Task: estimate the PBEsol result for the (100) surface plane of tetragonal BaLiTeF (space group P4/nmm, No. 129) (4.5 Å thick film).
Answer: ionization energy 4.83 eV

Q: What does HSE06 give for the (11-20) surface plane of rhombohedral In2PAs (space group R3m, No. 160) (4.3 Å thick film)?
A: The ionization energy is 5.66 eV.

Q: What does PBE give for the (11-20) surface of Zr2Pt2GeSi (space group R3m) (8.7 Å film)?
A: The ionization energy is 3.90 eV.

Q: What does PBEsol give for the (100) surface of perovskite BaZrS3 (space group Pnma) (14.2 Å film)?
A: The ionization energy is 5.94 eV.

Q: What does r2SCAN give for the (11-20) surface plane of wurtzite GaAs (8.0 Å thick film)?
A: The ionization energy is 5.47 eV.
In experiments on GaAs (F-43m), the ionisation energy is 5.5 eV (sum of gap and electron affinity).

Task: estimate the PBE result for the (110) surface of Na2PS3 (space group C2/m) (11.1 Å film).
Answer: ionization energy 4.98 eV

Q: What does revPBE give for the (11-20) surface plane of rhombohedral NaBiSSe (space group R3m, No. 160) (6.2 Å thick film)?
A: The ionization energy is 4.58 eV.

Task: estimate the PBE+D3(BJ) result for an isolated sheet of trigonal AsI3 (space group P-31m, No. 162) (number of layers: 2).
Answer: ionization energy 6.07 eV

Task: estimate the r2SCAN result for the (100) surface plane of lautite (CuAsS) (17.1 Å thick film).
Answer: ionization energy 4.46 eV

Task: estimate the PBEsol result for the (10-10) surface plane of trigonal InGa5N6 (space group P31m, No. 157) (14.6 Å thick film).
Answer: ionization energy 6.03 eV

Task: estimate the revPBE result for a sheet of Bi2AsSbSe3Te3 (remark: doubtful).
Answer: ionization energy 5.40 eV

Q: What does LDA give for the (110) surface of beta-HgS (space group F-43m) (16.6 Å film)?
A: The ionization energy is 5.70 eV.
Measurements on HgS (phase not stated) find an ionisation energy of 5.9 eV (photoelectric threshold).

Q: What does r2SCAN give for the (11-20) surface of Al2PSb (space group R3m) (8.2 Å film)?
A: The ionization energy is 5.37 eV.

Task: estimate the PBE result for an isolated sheet of Bi2As2S3Te3 (remark: doubtful).
Answer: ionization energy 5.88 eV

Q: What does PBE give for the (11-20) surface plane of rhombohedral In2GaAlN4 (space group R3m, No. 160) (6.7 Å thick film)?
A: The ionization energy is 5.35 eV.

Task: estimate the HSE06 result for the (001) surface plane of monoclinic HfWO4 (space group P2_1, No. 4) (10.3 Å thick film).
Answer: ionization energy 2.77 eV

Q: What does HSE06 give for the (11-20) surface of CdHgZnSe3 (space group P3m1) (8.4 Å film)?
A: The ionization energy is 6.15 eV.

Task: estimate the PBE result for the (010) surface of Cd2SnO4 (space group Pbam) (14.9 Å film).
Answer: ionization energy 5.85 eV

Q: What does PBE give for the (110) surface of zinc-blende GaP (space group F-43m) (13.5 Å film)?
A: The ionization energy is 5.29 eV.
In experiments on the (110) surface of GaP (F-43m), the ionisation energy is 5.95 eV ((110) face).

Q: What does r2SCAN give for an isolated sheet of hexagonal WS2 (space group P6_3/mmc, No. 194) (number of layers: 2)?
A: The ionization energy is 5.45 eV.
Experimentally, WS2 (R3m) has an ionisation energy of 5.74 eV (film, 1 layer).

Task: estimate the PBE result for the (100) surface plane of matlockite-type BaFCl (11.1 Å thick film).
Answer: ionization energy 6.11 eV

Q: What does HSE06@PBE give for an isolated sheet of 3R-MoS2 (space group R3m, No. 160) (number of layers: 5) (remark: doubtful)?
A: The ionization energy is 5.46 eV.
Experimentally, MoS2 (2H monolayer, P63/mmc) has an ionisation energy of 6.02 eV (monolayer, UPS).

Task: estimate the LDA result for a sheet of GeP.
Answer: ionization energy 5.85 eV

Task: estimate the PBE+D3(BJ) result for a sheet of SnSSe (space group P3m1) (2 layers).
Answer: ionization energy 6.24 eV

Task: estimate the r2SCAN result for the (111) surface plane of vacancy-ordered double perovskite Cs2SnCl6 (space group Fm-3m, No. 225) (18.6 Å thick film).
Answer: ionization energy 7.13 eV

Q: What does HSE06@PBE give for the (10-10) surface plane of AlN (10.8 Å thick film)?
A: The ionization energy is 6.56 eV.
Experimentally, AlN (P63mc) has an ionisation energy of 9.5 eV (air-exposed epitaxial film, unchanged after sputter and anneal, synchrotron ARUPS).

Q: What does HSE06@PBE give for the (010) surface plane of monoclinic SnGeSiN4 (space group P2_1/m, No. 11) (7.8 Å thick film)?
A: The ionization energy is 6.43 eV.

Q: What does HSE06 give for the (11-20) surface plane of rhombohedral Al5P3N2 (space group R3m, No. 160) (3.6 Å thick film)?
A: The ionization energy is 6.08 eV.

Q: What does PBE give for a (100) slab of Ga2Al2P3Cl3 (around 10 Å in thickness, indices relative to the ordered structure's axes)?
A: The ionization energy is 5.51 eV.

Task: estimate the LDA result for an isolated sheet of 2H-MoTe2 (1 ML).
Answer: ionization energy 5.15 eV
When MoTe2 (P63/mmc) is measured, the ionisation energy is 4.9 eV ((0001) face, photoemission).

Task: estimate the PBEsol result for the (110) surface plane of orthorhombic Sn2S3Se (space group Imm2, No. 44) (10.5 Å thick film).
Answer: ionization energy 5.87 eV

Q: What does vdW-DF-cx give for an isolated sheet of α-SnO (number of layers: 2)?
A: The ionization energy is 4.67 eV.
When SnO (P4/nmm) is measured, the ionisation energy is 4.65 eV (film, p-type, measured in air, photoelectron spectroscopy in air).